How well do first-principles methods describe Li2NiMn2O6 (Cmce)?

### Volume
| source | value | notes |
|---|---|---|
| r2SCAN+U | 9.85 Å³/atom | calculated |
| experiment | 9.74 Å³/atom | diffraction |